Simulation summary

[PBE] Al2NP (P3m1): lowest optical phonon at the zone centre (negative if imaginary) = 146.9 cm⁻¹
[PET-OMat-S (machine-learned potential)] cadmium bromide, isolated sheet, +1.5% biaxial strain in its plane: lowest optical phonon at the zone centre (negative if imaginary) = 68.31 cm⁻¹
[HSEsol] wolframite-type scandium niobate (P2/c, #13): calculated band gap = 5.01 eV [expt.: band gap = 4.8 eV (monoclinic wolframite-type, powder, UV-vis diffuse reflectance)]
[PBE] Mo2SeTe3, isolated sheet, +1% uniaxial strain along a shortest lattice vector, other dimensions held (remark: doubtful): electron affinity = 4.02 eV
[PBEsol] WCoCuAl (P4mm): density of states within about 0.2 eV of the Fermi level = 0.569 states/eV per atom, mean Fermi velocity = 3.586 10⁵ m/s
[PET-OMAD-S (machine-learned potential)] In2BrI (Cm): lowest optical phonon at the zone centre (negative if imaginary) = 21.49 cm⁻¹
[PBEsol] Cd2OS (P3m1, #156), +2.4% biaxial strain in the (0001) plane: lattice constant a = 3.923 Å, lattice constant c = 6.149 Å, density = 5.530 g/cm³, mean distance to the nearest neighbour = 2.284 Å, shortest distance from Cd to its first shell of neighbours = 2.179 Å, longest distance from Cd to its first shell of neighbours = 2.525 Å
[EAM (force field)] C14 Laves phase TiFe2: volume = 13.3 Å³ per atom [expt.: volume = 13.00 Å³/atom (diffraction)]
[revPBE] zinc germanium nitride (P21/c, #14): calculated smallest direct gap = 1.727 eV [expt.: ZnGeN2 (Pna21): band gap = 3.4 eV (photoluminescence)]
[MACE-MPA-0 (machine-learned potential)] LaFeNi4 (P-6m2, #187), +1.5% biaxial strain in the (0001) plane: volume = 15.0 Å³ per atom
[PBE] TaTiO4 (Cmmm), -0.75% biaxial strain in the (100) plane: lattice constant a = 6.696 Å, lattice constant b = 6.763 Å, lattice constant c = 3.000 Å, density = 7.158 g/cm³, mean distance to the nearest neighbour = 2.014 Å, shortest distance from Ta to its first shell of neighbours = 2.010 Å
[PBE] LiBiTi2O6 (P4/mmm, #123) (remark: doubtful): hole mass (harmonic mean over directions) = 1.493 m_e
[PBE+U] RbCrSe2O6 (P63mc): volume = 16.9 Å³ per atom
[PBEsol] Na2TaNbO6 (Fm-3m, #225), +2% uniaxial strain along [110], other dimensions held: energy relative to the unstrained cell = 4.740 meV/atom, uniaxial stress, positive in tension = 6.509 GPa
[r2SCAN] SnGe (I-4m2, #119): density of states within about 0.2 eV of the Fermi level = 0.405 states/eV per atom, mean Fermi velocity = 12.69 10⁵ m/s
[r2SCAN] simple cubic antimony: mean Fermi velocity = 16.62 10⁵ m/s, shear modulus (Hill average) = 27.30 GPa, Young's modulus (Hill average) = 71.64 GPa, elastic constant C11 = 153.3 GPa, elastic constant C12 = 18.72 GPa, elastic constant C44 = 13.35 GPa [expt.: Sb (A7, R-3m): Young's modulus = 78.5 GPa; Sb (trigonal, R-3m): shear modulus = 20 GPa]
[PBEsol] Cd3SeTe2 (I-4m2, #119), +0.8% biaxial strain in the (001) plane: strain normal to the (001) plane = -1.143 %
[PBE+D3(BJ)] Sc2CuS3Se (P-6m2, #187): energy of formation = -1.32 eV per atom
[PBE] TiNbAlC (P-6m2, #187) (remark: doubtful: it includes the strain energy of another functional's geometry): energy of formation = -0.67 eV per atom
[PBE] Fe3P2O10 (C2/m, #12), +2% uniaxial strain along [100]: longest distance from Fe to its first shell of neighbours = 2.179 Å, mean transverse strain = -0.399 %
[PBE] SiGe (P-6m2, #187), +1.6% uniaxial strain along [11-20], other dimensions held: calculated band gap = 0.00 eV [expt.: Si0.5Ge0.5 (alloy, amorphous): optical gap = 1.43 eV (film, hydrogenated a-Si,Ge:H, about 50 at.% Ge, magnetron sputtered, Tauc plot)]
[PBE] Ba7V6Al7 (P-3m1, #164): lattice constant a = 6.008 Å, lattice constant c = 17.64 Å
[PBEsol] Ir2PtCoSi4 (Pm, #6): energy of formation = -0.72 eV per atom
[PBEsol] GaAl2As3 (Imm2), at 6 GPa: static permittivity = 11.8
[rev-vdW-DF2] PbSnO2 (P4mm), +2.4% biaxial strain in the (001) plane: lowest optical phonon at the zone centre (negative if imaginary) = 94.11 cm⁻¹
[r2SCAN] Sr2ZrRuO6 (Amm2), at 2 GPa (remark: doubtful): density of states within about 0.2 eV of the Fermi level = 0.178 states/eV per atom, largest spin moment on one atom = 1.204 μB
[PBE] ScPb2SbO6 (P4/mmm, #123), at 6 GPa: volume = 13.3 Å³ per atom
[PET-OMAD-S (machine-learned potential)] InBP2 (P-4m2, #115): shear modulus (Hill average) = 55.09 GPa, Young's modulus (Hill average) = 139.6 GPa, elastic constant C11 = 168.9 GPa, elastic constant C12 = 56.02 GPa, elastic constant C13 = 65.03 GPa, elastic constant C33 = 191.4 GPa
[PET-MAD-S 1.6 (machine-learned potential)] TiNbN2 (Pmm2, #25): shear modulus (Hill average) = 214.1 GPa, Young's modulus (Hill average) = 503.0 GPa, Poisson's ratio (Hill average) = 0.174, longitudinal speed of sound in a polycrystal = 8.913 km/s, transverse speed of sound in a polycrystal = 5.597 km/s, elastic Debye temperature = 844.6 K
[PBE] Mo3S5Te, isolated sheet (remark: doubtful): electron affinity = 4.88 eV
[PBEsol] ZnAu2PbSn2 (R3m, #160): energy of formation = -0.12 eV per atom
[PBE+D4] AlB3N4 (Imm2, #44), at 4 GPa (remark: doubtful): hole mass (harmonic mean over directions) = 1.108 m_e